Computed values

Formula & Space group & System & observed & Method & Remark & Result \\
\hline
ZnCo$_{2}$Ga & #225 & - & - & HSE & - & calculated band gap 0.00 eV \\
GaAl$_{2}$N$_{3}$ & #119 & -3% biaxial strain in the (001) plane & - & GGA-PBEsol & without LO-TO splitting & highest optical phonon frequency at Γ 811 cm-1 \\
GaAlPSb & #24 & - & - & HSE & - & calculated band gap 1.12 eV \\
MgCN2 & R-3m & -2.4% uniaxial strain along [11-20] & unstrained MgCN2 (R-3m): a = 3.273, c = 14.128 Å (powder X-ray diffraction) & HSE & - & cell parameter along the c axis 14.14 angstrom; density 2.490 g/cm3; mean NN distance 1.460 angstrom; minimum first-shell distance around N 1.221 angstrom; longest N–X distance (X = first-shell neighbor) 1.221 angstrom; strain averaged over the two transverse directions 0.479 % \\
PF5 & P63/mmc & at 0.5 GPa & - & rVV10 & without LO-TO splitting & highest optical phonon frequency at Γ 934 cm-1 \\
Cd$_{3}$HgZn$_{2}$Te$_{6}$ & #8 & - & - & HSE & - & calculated minimum direct band gap 1.307 eV \\
Ba$_{3}$CdN$_{2}$O & #123 & - & - & SevenNet-0 (machine-learned potential) & without LO-TO splitting & highest optical phonon frequency at Γ 517 cm-1 \\
TaCuZn2 & P4/mmm & - & - & PET-OMAD-S (machine-learned potential) & - & VRH shear modulus G 51.26 GPa; Young's modulus (Voigt–Reuss–Hill average) 137.4 GPa; C$_{11}$ 202.2 GPa; C$_{12}$ 103.8 GPa; C$_{13}$ 133.0 GPa; C$_{33}$ 152.4 GPa \\
Pd2AuSbSn & P3m1 & - & - & optB88-vdW & - & density of states within about 0.2 eV of the Fermi energy 0.424 states/eV per atom \\
LuScIn & #129 & - & - & r2SCAN+SOC & - & formation energy per atom -0.40 eV per atom \\
Pt$_{2}$CuAl & #47 & - & - & PET-MAD-S 1.6 (machine-learned potential) & - & compression modulus 181 GPa \\
YInSc$_{2}$Te$_{2}$ & #99 & -0.8% biaxial strain in the (001) plane & - & PET-OMat-S (machine-learned potential) & without LO-TO splitting & highest optical phonon frequency at Γ 252 cm-1 \\